MgHg4S3Se2 [F222]
functional: revPBE0
computed VBM–CBM gap: 1.41 eV

In3GaNAs3(010) slab [Cm, No. 8], 4.0 Å film
functional: DFT (PBEsol)
computed VBM–CBM gap: 1.72 eV

Li2InSbSe4 [I-4m2], (100) surface, 11.1 Å film
functional: DFT-LDA
remark: doubtful: the gap is so narrow that the bands may be crossed or inverted
computed VBM–CBM gap: 0.06 eV

Ca4TeSF4 [Cmmm, No. 65]
functional: WC
computed VBM–CBM gap: 2.38 eV

CdGeAs2 [P-4m2, No. 115]
functional: vdW-DF3-opt1
computed VBM–CBM gap: 0.00 eV
experimental value: CdGeAs2 (I-42d): band gap = 0.57 eV

Sr2CaAsPO8 [R3m, No. 160]
functional: HSE06 hybrid DFT
computed VBM–CBM gap: 6.44 eV

CaMg2AsP [Cmmm, No. 65]
functional: r2SCAN50
computed VBM–CBM gap: 2.70 eV

Sc5PS4(010) slab [Immm, No. 71], 10.3 Å film
functional: HSE06 hybrid DFT
computed VBM–CBM gap: 0.00 eV

TiNiCuAl [F-43m, No. 216]
functional: DFT-LDA
computed VBM–CBM gap: 0.00 eV

Fe4Ni5(100) slab [I4/mmm, No. 139], 7.5 Å film
functional: r2SCAN meta-GGA
computed VBM–CBM gap: 0.00 eV

SrScCuTe3(010) slab [P2_1/m, No. 11], 10.5 Å film
functional: DFT-LDA
computed VBM–CBM gap: 0.52 eV

Ta3WSe8 [Cm], sheet, 1 layer
functional: HISS
computed VBM–CBM gap: 0.00 eV

In5N2AsSb2(010) slab [Cm, No. 8], 6.0 Å film
functional: HSE06 hybrid DFT
computed VBM–CBM gap: 0.96 eV

ZnIn2SnSb4(100) slab [I-42m, No. 121], 12.8 Å film
functional: HSE06 hybrid DFT
computed VBM–CBM gap: 0.83 eV

Hf2BN [P21/m]
functional: DFT (PBEsol)
computed VBM–CBM gap: 0.00 eV

TaIrZn2 [I-4m2]
functional: DFT-LDA
remark: doubtful: the gap is so narrow that the bands may be crossed or inverted
computed VBM–CBM gap: 0.10 eV